Task: estimate the r2SCAN result for FeNb5O14 (space group P1).
Answer: atomic volume 13.7 A^3/atom

Q: What does r2SCAN give for trigonal B₆F₆N₆NiTi (space group P312)?
A: The atomic volume is 10.6 A^3/atom.

Q: What does r2SCAN give for ScNi4Be8 (space group I4/mmm)?
A: The atomic volume is 9.6 A^3/atom.

Task: estimate the HSE06 result for trigonal La₄O₁₈TcTi₅ (space group P3̄).
Answer: atomic volume 12.4 A^3/atom

Q: What does r2SCAN give for trigonal Nb₂O₉V₄ (space group P3̄c1)?
A: The atomic volume is 10.8 A^3/atom.

Task: estimate the r²SCAN+rVV10 result for monoclinic Cu₂HgO₄Sn₂ (space group P2₁/c).
Answer: atomic volume 13.2 A^3/atom

Q: What does r2SCAN give for triclinic GaN₆Ta₃ (space group P1)?
A: The atomic volume is 12.4 A^3/atom.

Q: What does BEEF-vdW give for tetragonal NiTi₂W₃ (space group P4/mmm)?
A: The atomic volume is 15.4 A^3/atom.

Q: What does r2SCAN give for monoclinic NbS₁₂Sn₇ (space group Pm)?
A: The atomic volume is 24.4 A^3/atom.

Task: estimate the r2SCAN result for orthorhombic O₂ScZn (space group Immm).
Answer: atomic volume 17.0 A^3/atom

Task: estimate the r2SCAN result for rhombohedral Mo₃N₂ (space group R3̄m).
Answer: atomic volume 11.2 A^3/atom

Q: What does r2SCAN give for tetragonal MgMoO (space group P4/mmm)?
A: The atomic volume is 11.8 A^3/atom.

Task: estimate the r²SCAN+rVV10 result for monoclinic O₆SnTi₂ (space group P2/c).
Answer: atomic volume 10.7 A^3/atom

Q: What does r2SCAN give for orthorhombic FSbSr₂ (space group Cmcm)?
A: The atomic volume is 28.9 A^3/atom.

Task: estimate the HSE06 result for orthorhombic InSb₄ScSr₃ (space group Pmn2₁).
Answer: atomic volume 34.8 A^3/atom

Task: estimate the HSE06 result for tetragonal Fe₂GeO₅ (space group P4₂/mbc).
Answer: atomic volume 11.1 A^3/atom

Task: estimate the r2SCAN result for monoclinic B₂Ti₃ (space group C2/m).
Answer: atomic volume 12.0 A^3/atom

Task: estimate the r²SCAN+rVV10 result for monoclinic AgBi₂GaO₅ (space group P2₁/c).
Answer: atomic volume 14.9 A^3/atom

Task: estimate the r²SCAN+rVV10 result for monoclinic Mn₃P₂ (space group C2/m).
Answer: atomic volume 13.3 A^3/atom

Q: What does r2SCAN give for Cu8Bi (space group Pmma)?
A: The atomic volume is 14.1 A^3/atom.

Task: estimate the PBEsol result for rhombohedral Al₂MnO₂Ru₃Zr₆ (space group R3̄m).
Answer: atomic volume 15.1 A^3/atom

As measured, MnNi3 (Pm-3m) has a volume of 11.60 Å³/atom (diffraction).
Task: estimate the r2SCAN result for hexagonal MnNi₃ (space group P6₃/mmc).
Answer: atomic volume 11.2 A^3/atom

Q: What does r2SCAN give for Mg2ZnSeS2 (space group Cmc21)?
A: The atomic volume is 22.8 A^3/atom.

In experiments on In2O3 (R-3c), the volume is 12.61 Å³/atom (diffraction).
Q: What does r²SCAN+rVV10 give for corundum-type In₂O₃?
A: The atomic volume is 12.6 A^3/atom.

Q: What does HSE06 give for tetragonal Al₂La₂MnO₉Sr (space group I4/mmm)?
A: The atomic volume is 10.8 A^3/atom.

Task: estimate the r²SCAN+U result for orthorhombic Mo₂O₅ (space group Pmmn).
Answer: atomic volume 13.8 A^3/atom

Q: What does r2SCAN give for rhombohedral F₆LiSb (space group R3̄)?
A: The atomic volume is 12.7 A^3/atom.

Task: estimate the r2SCAN result for orthorhombic N₂OTa₂ (space group Pca2₁).
Answer: atomic volume 11.4 A^3/atom

Task: estimate the r2SCAN result for rhombohedral F₆SrTe (space group R3̄).
Answer: atomic volume 13.7 A^3/atom

Task: estimate the r²SCAN+rVV10 result for triclinic CuGaMoO₅ (space group P1̄).
Answer: atomic volume 11.6 A^3/atom

Task: estimate the PBEsol result for orthorhombic Al₂Co₃FeHfMo (space group Pmm2).
Answer: atomic volume 12.8 A^3/atom

Q: What does r²SCAN+rVV10 give for triclinic AuS₅SbTa (space group P1̄)?
A: The atomic volume is 23.4 A^3/atom.